First-principles data

| Formula | Symmetry | System | Theory | Remark | Cell volume per atom [Å³/atom] | observed |
|---|---|---|---|---|---|---|
| cubic LaSb | F-43m, no. 216 | - | r2SCAN | - | 48.1 | LaSb (Fm-3m): volume = 33.93 Å³/atom (diffraction) |
| Sr2Ca2Si3GeN4 | Pm | - | HSE06 | - | 16.3 | - |
| LuPdAl | Pnma | - | PBEsol | - | 18.5 | - |
| trigonal V2TiSi2C5 | P3m1, no. 156 | biaxial ε_∥ = +0.5%, (0001) plane | mBEEF | - | 11.4 | - |
| orthorhombic ZnSiP2 | Pna2_1, no. 33 | - | HSE06 | - | 19.1 | - |
| orthorhombic WNb | Cmm2, no. 35 | - | PBEsol | - | 16.5 | - |
| Nb2Mo3 | C2/m | - | SCAN | - | 16.4 | - |
| orthorhombic Zn4InPbSi2As8 | Amm2, no. 38 | - | GAM | - | 25.4 | - |
| Sr2MgCl6 | C2/m | - | PBEsol+D3(BJ) | - | 22.9 | - |
| BaHfAs2O8 | C2/m | - | r2SCAN | - | 15.8 | - |
| tetragonal LaLuAl2O6 | P4/mmm, no. 123 | at 12 GPa | vdW-DF2 | - | 10.4 | - |
| hexagonal SrPtPb | P6_3/mmc, no. 194 | - | r2SCAN | - | 26.7 | - |
| orthorhombic W4Ru2CoCu | Amm2, no. 38 | - | PBEsol | - | 13.9 | - |
| trigonal Ca3Ga3Si2SbO14 | P321, no. 150 | - | PBEsol | - | 12.3 | - |
| Lu3NiGa2Zn3 | P-62m | - | PBEsol | - | 17.6 | - |
| CaMg3La2Pt4 | C222 | - | LDA | - | 21.0 | - |
| tetragonal NiCo6Ag | P4/mmm, no. 123 | at 9 GPa | HSE06 | - | 11.9 | - |
| tetragonal WMo2Ni2 | I4mm, no. 107 | - | PBEsol | - | 13.4 | - |
| orthorhombic InCrFBrCl | Pmm2, no. 25 | ferromagnetic configuration | PBEsol | - | 21.2 | - |
| orthorhombic VWO4 | Pmc2_1, no. 26 | - | r2SCAN+rVV10 | - | 11.3 | - |
| Ti3Mo4 | I4/mmm | -1.6% biaxial strain in the (001) plane | HSE06 | - | 15.6 | - |
| monoclinic Li4SiGeS6 | Cm, no. 8 | biaxial ε_∥ = -1.5%, (001) plane | PBEsol | - | 19.0 | - |
| Ta4Re | I4/m | - | PET-OMAD-S (machine-learned potential) | - | 17.0 | - |
| tetragonal Mg2SnSiN4 | I-42m, no. 121 | +1% axial strain in the [001] direction | r2SCAN | - | 12.1 | - |
| AlB2-type VB2 | P6/mmm, no. 191 | biaxial ε_∥ = -0.8%, (0001) plane | r2SCAN | - | 7.7 | unstrained VB2 (P6/mmm): volume = 7.82 Å³/atom (diffraction) |
| ε-Ni3N | - | biaxial ε_∥ = +1%, (10-10) plane | r2SCAN | - | 9.7 | - |
| orthorhombic Mg3MnO4 | Cmmm, no. 65 | - | r2SCAN+rVV10 | - | 9.6 | - |
| orthorhombic ordered In0.25Al0.75As | Cmmm, no. 65 | - | MACE-MPA-0 (machine-learned potential) | - | 19.7 | - |
| rhombohedral Cd7MgS7Se | R3m, no. 160 | - | PBEsol | - | 24.9 | - |
| monoclinic MoPt2S4Te2 | C2/m, no. 12 | - | r2SCAN | - | 23.4 | - |
| tetragonal InHBr2 | I4/mcm, no. 140 | - | LDA | doubtful: it relaxed to a cell whose proportions differ from the given one's by over 8% | 23.8 | - |
| orthorhombic Hf2W2N3 | Imm2, no. 44 | biaxial ε_∥ = -1%, (010) plane | r2SCAN | - | 11.8 | - |